LCBOP (force field) predicts that C (Fd-3m) (-2% strain applied along the [001] axis) has a softest optical mode frequency at q = 0 (negative if unstable) of 987.2 cm-1.

RPBE gives La2ScAlO6 (P4/mmm) a calculated lowest direct band-gap energy E_dir of 2.999 eV.

GGA-PBEsol predicts that cubic NbN (at the lattice parameters of ZrN) has a single-crystal elastic constant C44 of 72.38 GPa, a VRH Poisson's ratio of 0.280, a polycrystalline P-wave velocity of 6.550 km s⁻¹, a polycrystalline transverse sound velocity of 3.619 km s⁻¹ and a Debye characteristic temperature from elastic data of 527.2 K. In the lab, unstrained NbN (Fm-3m) shows a C44 of 117 GPa (295 K, neutron scattering), a Poisson's ratio of 0.26 (sound velocity) and a Debye temperature of 363 K (calorimetric, heat capacity). In the lab, unstrained NbN (hexagonal epsilon-NbN, P63/mmc) shows a longitudinal speed of sound of 8.77 km/s (ceramic, 300 K, ultrasonic interferometry) and a transverse speed of sound of 4.91 km/s (ceramic, 300 K, ultrasonic interferometry).

GGA-PBEsol predicts that VMoN2 (P6_3/mmc) has a cell volume per atom of 9 Å³ per atom.

GGA-PBE gives C49-TiSi2 (-1% strain applied along the [010] axis) a unit-cell parameter a of 3.554 Å, a b-axis lattice constant of 13.42 Å, a c lattice constant of 3.583 Å, a mass density of 4.044 g/cm³, a mean distance to the closest neighbouring atom of 2.505 Å and a minimum first-shell distance around Ti of 2.588 Å. Experimentally, TiSi2 (Cmcm) has a = 3.55, b = 13.49, c = 3.55 Å (film, X-ray diffraction, on the paper's own axes). Experimentally, unstrained TiSi2 (C49, Cmcm) has a density of 3.85 g/cm³ (X-ray).

GFN1-xTB (tight binding) gives NbMoS2Se2 (P-6m2) (+1.5% biaxial strain parallel to (0001)) a DOS within ~0.2 eV of E_F of 0.864 states/eV per atom, a strain energy per atom of 3.875 meV atom⁻¹ and an average in-plane stress (σ_xx + σ_yy)/2 (tensile > 0) of 2.183 GPa.

PET-OMat-S (machine-learned potential) predicts that cubic CoZrF6 has a cell volume per atom of 17 Å³ per atom. Experiment gives it a volume of 15.93 Å³/atom (diffraction).

MACE-MPA-0 (machine-learned potential) gives In3Ga3B2N8 (P3m1) a formation energy per atom of -0.1 eV atom⁻¹.

HSE06@PBE gives NaAgPdH4 (I-4m2) a calculated E_g of 1.0 eV.

r²SCAN predicts that CaCu5-type NdPt5 (remark: doubtful: the cell isn't fully relaxed) has a net magnetic moment μ of 0.5 μ_B/atom.

PET-OMAD-S (machine-learned potential) gives RuRh (C2) a cell volume per atom of 13 Å³ per atom.

optB88-vdW predicts that Ti3AlSi2 (P6_3/mmc) has a cell volume per atom of 17 Å³ per atom.